DFT results

IrCoSi4 [R-3m], (11-20)-oriented surface, 3.9 Å thick film by DFT-PBE (remark: doubtful: it includes the strain energy of another functional's geometry) → E_surf 1.39 J m-2
Fe2Te3Se [Pm] by rSCAN (remark: doubtful: it includes the strain energy of another functional's geometry) → enthalpy of formation -0.11 eV per atom
LiBeP [P4/nmm], (100) surface, 3.6 Å film by DFT-PBE → ionization energy 4.11 eV
CaC2-type YC2, (100)-oriented surface, 7.2 Å thick film by DFT (LDA) → WF 3.68 eV
AgReO4 scheelite, (001)-oriented surface, 11.6 Å thick film by BLYP → CBM depth below vacuum 4.94 eV
LaY4N5 [R-3m] by DFT-PBE → a-axis length 3.520 Å, lattice constant c 43.33 Å, mass per unit volume 6.049 g/cm3, mean NN distance 2.482 Å, minimum distance between any two atoms 2.471 Å
WC-type NbN, (11-20)-oriented surface, 11.8 Å thick film by DFT-r2SCAN → near-Fermi-level density of states (DOS, window half-width ≈ 0.2 eV) 0.396 states/eV per atom
TiRuO4 [Cmmm], Ta incorporated on the Ti sublattice, substituted fraction x = 1/4 by DFT-PBE → a-axis length 6.598 Å, cell parameter along the b axis 6.651 Å, lattice constant c 2.996 Å, average bond length at the dopant site (6 nearest neighbors) 1.999 Å, volume change per atom 1.562 %
In4Te5S [Cm] by DFT-PBEsol → Voigt–Reuss–Hill shear modulus 12.23 GPa, Young's modulus (Voigt–Reuss–Hill average) 30.90 GPa, highest Γ-point phonon frequency of the simulation cell 317.5 cm⁻¹, enthalpy of mixing ΔH_mix from the Imm2 end members In2S3 and In2Te3 9.904 meV/atom, ν_H 0.263, longitudinal sound velocity v_l (polycrystalline) 2.624 km/s
HfTiO4 [P2/c], Bi incorporated on the Ti sublattice, Bi doping level: 25% by PBE0 (remark: doubtful) → calculated maximum gap around the Fermi energy 1.675 eV [expt.: HfTiO4 (orthorhombic, Pbcn): optical gap 3.42 eV (nanostructure, nanocrystalline sputtered film, allowed indirect transition, optical transmission)]
PtTe2 [P-3m1], (11-20) surface, 10.1 Å film by DFT-PBE → near-Fermi-level density of states (DOS, window half-width ≈ 0.2 eV) 0.447 states/eV per atom
Sb2Se2Te [R-3m] by PBE+D3(BJ) → volume per atom 27.9 Å³ per atom [expt.: Sb2Se2Te (R3m): volume 28.79 Å³/atom (diffraction)]
K2TaSbO6 [P4/mmm], N substituting for O (next to 1 Sb and 1 Ta), 8.33% N by DFT-PBEsol → cell spin magnetic moment 1 μB, maximum atom-resolved spin moment 0.240 μB
Al3As2Sb [P3m1] by MACE-MPA-0 (machine-learned potential) → enthalpy of formation -0.35 eV per atom
SnSi3C4 [P-43m], neutral antisite Si on the C sublattice, 32 atoms/cell by HSE06+D3(BJ) → calculated maximum gap around the Fermi energy 1.425 eV, calculated HOMO-LUMO gap 1.425 eV
GeSi2 [P3m1], neutral vacancy on the Si sublattice (site 3 of 8), supercell of 48 atoms, under germanium-rich conditions by DFT (LDA) (remark: doubtful) → energy of formation 3.04 eV